Within r2SCAN meta-GGA, rock-salt CrN (remark: not the ground state) is found to have a cell volume per atom of 9 Å³ per atom. In experiments on it, the volume is 8.92 Å³/atom (diffraction).
W₂NbSi₆ (space group C2/m) was studied in r2SCAN meta-GGA (remark: doubtful: it includes the strain energy of another functional's geometry), where its formation energy equals -0.3 eV atom⁻¹.
MoVN₂ (space group P-6m2) (-1.5% equibiaxial strain in (0001), other strain components zero) was studied in PET-OMAD-S (machine-learned potential), where its E(ε) − E(0) equals 9.960 meV atom⁻¹ and its direction-averaged in-plane stress σip (positive for tension) equals -12.12 GPa.
GaIn₄As₂Sb₃ (space group R3m) (biaxially strained by +3% in the (001) plane) was studied in PET-OMat-S (machine-learned potential), where its E(ε) − E(0) equals 15.40 meV atom⁻¹ and its direction-averaged in-plane stress σip (positive for tension) equals 2.385 GPa.
Within PBE+D3(BJ), SnPF (space group P3m1) (on the lattice of SnAsF) is found to have a mean distance to the closest neighbouring atom of 2.556 Å and an average nearest-neighbor distance at the 3-coordinate P site of 2.532 Å.
Sn₂S₃Se (space group P2₁/m) was studied in PBE+D3(BJ), where its ΔE relative to the P2/m configuration equals -1.197 meV atom⁻¹.
Within r²SCAN+rVV10, Pb2ZrTiO6 (space group P4/mmm) (at 6 GPa) is found to have a harmonic average of the effective mass of holes over crystal directions of 0.444 m_0.
Within DFT (PBEsol), a 2D form of ZrHf₂S₆ (in-plane strain: -2%, biaxial) is found to have an electron affinity (EA) of 5.4 eV.
AgRe (space group Cmmm) was studied in r2SCAN meta-GGA, where its calculated bandgap equals 0.0 eV.
Within DFT (PBEsol), L11 CuPt (space group R-3m) (biaxially strained by +0.5% in the (0001) plane) (remark: doubtful) is found to have a density of states N(E) averaged over approximately EF ± 0.2 eV of 0.433 states/eV per atom.
Within HSE06 hybrid DFT, cubic perovskite TiBaO₃ (biaxially strained by +1.5% in the (001) plane) is found to have a calculated bandgap of 3.0 eV. Measurements on unstrained TiBaO3 (Pm-3m) find a band gap of 3.41 eV (thermal gap from high-temperature equilibrium conductivity (above 600 C), conductivity minimum vs PO2).
Ga₃B₃N₄As₂ (space group P3m1) was studied in rev-vdW-DF2, where its crystal density equals 4.947 g/cm^3, its mean distance to the closest neighbouring atom equals 1.924 Å, its a-axis length equals 2.777 Å, its unit-cell parameter c equals 22.49 Å and its mean distance between the As site and its first-shell neighbors equals 2.841 Å.
Within DFT (PBEsol), a 2D form of TaLuS₂Se₂ is found to have an a-axis length of 3.605 Å, a b-axis lattice constant of 6.427 Å, a mean distance to the closest neighbouring atom of 2.512 Å, a vertical distance between the top and bottom atoms of 3.055 Å, a shortest Se nearest-neighbour distance of 2.572 Å and a longest Se bond length in the first coordination shell of 2.768 Å.
Within r2SCAN meta-GGA, Al₂CuNi (space group P2/m) is found to have a calculated bandgap of 0.0 eV.
Within DFT (PBE), ZnCdS₂ (space group P-4m2) (biaxially strained by -1% in the (110) plane) is found to have an E(ε) − E(0) of 1.118 meV atom⁻¹ and a direction-averaged in-plane stress σip (positive for tension) of -0.675 GPa.
Within optB88-vdW, Al₂NbCs₃Ge₃ (space group P-62m) (remark: doubtful: so small a gap may close between the k-points) is found to have a calculated bandgap of 0.0 eV.